r2SCAN meta-GGA gives Nb2InLuO8 in Cm, monoclinic a calculated band-gap energy of 3.86 eV. HSE06 hybrid DFT gives FeBaO3 in Pm-3m, cubic (-0.75% biaxial strain parallel to (001)) (remark: without LO-TO splitting) a maximum zone-center phonon frequency (no LO-TO splitting) of 459 cm-1. SOGGA gives Pd2LaMgLi in F222, orthorhombic an electronic density of states near the Fermi level (within about 0.4 eV) of 0.447 states/eV per atom, a maximum zone-centre phonon frequency ω_max of the modelled cell of 403.8 cm-1 and a Mg2LaPd2–Li2LaPd2 mixing energy (I4/mmm endmembers as reference) of -19.75 meV per atom. rev-vdW-DF2 predicts that Ca2Sr2IBr7 in Cm, monoclinic has a V/N of 35.6 A^3/atom. DFT (PBEsol) predicts that BiAuOTe in P4/nmm, tetragonal has a V/N of 20.5 A^3/atom. DFT (PBEsol) predicts that ordered Cs2Se0.5Te0.5 in R-3m, rhombohedral has an incompressibility of 12 GPa. r2SCAN meta-GGA predicts that YLaTe2N6 in Amm2, orthorhombic has a density ρ of 6.151 g/cm3, a mean NN distance of 2.040 Å, a lattice parameter a of 6.314 Å, a b lattice parameter of 3.458 Å, a cell length c of 14.02 Å and an average nearest-neighbor distance at the 4-coordinate Te site of 1.975 Å. Experimentally, NiTe2 (P-3m1) has a volume of 22.94 Å³/atom (diffraction). DFT (PBEsol) gives 1T-NiTe2 in P-3m1 a V/N of 21.8 A^3/atom. MACE-MPA-0 (machine-learned potential) predicts that ordered Mg0.5Hg0.5S in I-42d, tetragonal has an enthalpy of formation of -0.77 eV atom⁻¹. MACE-MPA-0 (machine-learned potential) predicts that Al3RhIr2 in Cmmm, orthorhombic (+2% biaxial strain parallel to (001)) has a V/N of 13.9 A^3/atom. PET-MAD-S 1.6 (machine-learned potential) predicts that VTiC in Cmmm, orthorhombic has an enthalpy of formation of -0.67 eV atom⁻¹. DFT-LDA gives NiCoB2 in Amm2, orthorhombic (under 12 GPa pressure) a calculated band-gap energy of 0.00 eV. HSE06 hybrid DFT predicts that TiSc2N3 in Immm, orthorhombic (remark: without LO-TO splitting) has a maximum zone-center phonon frequency (no LO-TO splitting) of 607 cm-1. DFT (PBEsol) gives In2Al3As4Sb in R3m a me* of 0.04 m_0. PBEsol+DMFT gives BaNiSnSb in Cmcm a max. long-lived d moment (PM state) of 0.063 μB, a maximum instantaneous local moment of a d shell of 0.955 μB and a quasiparticle mass renormalization of 1.154. HSE06+BSE gives CsAlO2 in I-42d (on the lattice of RbAlO2) a real part of the complex refractive index at 589 nm with excitonic effects of 1.866.